Calculated properties

Crystal & Space group & Case & Method & Remark & Theoretical band gap [eV] & experiment \\
\hline
orthorhombic TiCo & No. 63 & - & HSE12 & - & 0.00 & TiCo (Pm-3m): band gap 0 eV (a metal, no gap) \\
monoclinic Sr5Ca2(110) surface & No. 12 & 10.6 Å thick layer & HSE06 & - & 0.00 & - \\
cubic BaPbZr2O6 & No. 225 & - & HSE06 & - & 4.29 & - \\
tetragonal ordered Hf0.5Zr1.5Pd & No. 99 & - & HISS & - & 0.00 & - \\
tetragonal Nb5Mo4(110) surface & No. 139 & 20.4 Å thick layer & HSE06 & - & 0.00 & - \\
tetragonal ThOPo & No. 129 & nanosheet, 2-layer slab & HSE06+D3(BJ) & - & 1.26 & - \\
rhombohedral Y4Ag2InGa(11-20) surface & No. 166 & 10.2 Å thick layer & HSE06 & - & 0.00 & - \\
MgScRhPd & - & (110) thin film, ~11 Å thick & HISS & - & 0.00 & - \\
ScZrPtPd & - & (110) thin film, ~9 Å thick & HSE06 & - & 0.00 & - \\
tetragonal Ru2Co2CuAl5(110) surface & No. 123 & 8.4 Å thick layer & HSE06 & - & 0.00 & - \\
Zr3Zn2O & P4132 & (001) surface, 3.6 Å film & LDA & - & 0.00 & - \\
monoclinic Cs2Cu2Cd2Se3S & No. 8 & - & GW (G0W0@PBEsol) & - & 2.79 & - \\
monoclinic Sr2Sn3O8 & No. 12 & - & LAK & - & 3.08 & - \\
tetragonal Mg4Sc5Al(110) surface & No. 123 & 9.9 Å thick layer & HISS & - & 0.00 & - \\
Ga2AlN2P & Imm2 & (100) surface, 5.1 Å film & PBEsol+D3(BJ) & - & 1.19 & - \\
Fe4Pt2Pd2GaSi2Ge & I4mm & - & r2SCAN & - & 0.00 & - \\
tetragonal Hf3Si2(101) surface & No. 127 & 4.8 Å thick layer & GAM & - & 0.00 & - \\
rhombohedral CrI3 & - & - & LDA & - & 0.83 & CrI3 (R-3): optical gap 1.5 eV (film, 1 layer, differential reflectance) \\
Hf2NbTe6 & C2/m & sheet, 2 layers & HSE06+D3(BJ) & - & 0.00 & - \\
monoclinic SnGeSSe3 & No. 11 & nanosheet, 2-layer slab & HSE12s & doubtful: differences from other cells or methods may come from unequal k-meshes, smearings or other settings & 0.94 & - \\
hexagonal Ru2CoCu(11-20) surface & No. 187 & 7.8 Å thick layer & HSEsol & - & 0.00 & - \\
MgHg3Te4 & R3m & (11-20) surface, 9.2 Å film & HSEsol & - & 1.59 & - \\
orthorhombic Y3ScSb3Te & No. 38 & - & HSE06 & - & 0.00 & - \\
Ba2PtPd & - & (100) thin film, thickness: approx. 11 Å, indexing: ordered cell & MS0 & - & 0.00 & - \\
trigonal YAgSe2(10-10) surface & No. 164 & 13.9 Å thick layer & HISS & - & 2.20 & - \\
ScMoC2 & - & (11-20) thin film, thickness: approx. 8 Å, indexing: ordered cell, substitution: Y for outermost Sc & HSE06 & - & 0.00 & - \\
tetragonal Co4ZnGa3 & No. 123 & - & HISS & - & 0.00 & - \\
MoPt2Si2Ge & - & (010) film, about 9 Å thick (on the ordered crystal's own axes) & HSE12s & - & 0.00 & - \\
monoclinic PdTa2Te6 & No. 12 & - & r2SCAN+rVV10 & - & 0.00 & - \\
rhombohedral FeNi6(11-20) surface & No. 148 & 9.8 Å thick layer & HSE06 & - & 0.00 & - \\
rhombohedral YSc2Pd4Zn & No. 166 & - & HISS & - & 0.00 & - \\
CdInSbSe & R3m & (11-20) surface, 11.2 Å film & HSE06 & - & 1.47 & - \\